Computed values

HSE06+D3(BJ) gives MgAcGeBr (#166) (pressurized to 0.5 GPa) a calculated lowest direct bandgap of 1.510 eV.
DFT-PBEsol predicts that SnGeO4 (#65) has a calculated lowest direct bandgap of 0.956 eV.
DFT-PBEsol gives Cu2SiS3 (#44) a calculated lowest direct bandgap of 0.207 eV. Experiment gives Cu2SiS3 (Cc) a band gap of 2.56 eV (powder).
B1WC predicts that Al5P4As (#160) (fixed Ga5P4As cell) has a calculated lowest direct bandgap of 3.163 eV.
r²SCAN+D3(BJ) predicts that wolframite-type GaTaO4 (+0.5% uniaxial deformation along [100]) has a calculated lowest direct bandgap of 4.293 eV.
DSH gives BiAsOS2 (#46) a calculated lowest direct bandgap of 1.383 eV.
HSEsol predicts that CoAs2 (#14) has a calculated lowest direct bandgap of 0.382 eV. Experimentally, it has a band gap of 0.35 eV (thermal gap, approximate).
vdW-DF3-opt2 gives Na2MgC2O6 (R-3) a calculated lowest direct bandgap of 4.645 eV.
SOGGA11-X predicts that CdAlGaSe3Te (P1) (+3% biaxial strain in the (100) plane) has a calculated lowest direct bandgap of 3.985 eV.
DFT-HSE06 predicts that KCuO (#139) has a calculated lowest direct bandgap of 2.862 eV.
HISS gives SnPtS2Se2 (#164) ((0001) in-plane biaxial strain of +1%) a calculated lowest direct bandgap of 1.989 eV.
SOGGA11-X gives InGa4N5 (#119) a calculated lowest direct bandgap of 4.106 eV. When In0.20Ga0.80N (alloy, P63mc) is measured, the band gap is 2.4 eV (film, 298 K, n-type, corrected for Fermi energy using interpolated electron mass, resonant Raman scattering).
DFT-HSE06 gives Ba4SSe3 (#65) ((100) in-plane biaxial strain of -2.4%) a calculated lowest direct bandgap of 2.771 eV.
DFT-HSE06 gives Ga5P2As2Sb (R3m) (+1% biaxial strain in the (10-10) plane) a calculated lowest direct bandgap of 0.351 eV, an E_strained − E_unstrained of 2.280 meV atom⁻¹ and an average of the two in-plane principal stresses (tension taken as positive) of 1.607 GPa.
DFT-PBEsol gives GaAl2B2N5 (#8) a calculated lowest direct bandgap of 2.954 eV.
r²SCANh gives LuAlO3 (#11) a calculated lowest direct bandgap of 5.689 eV.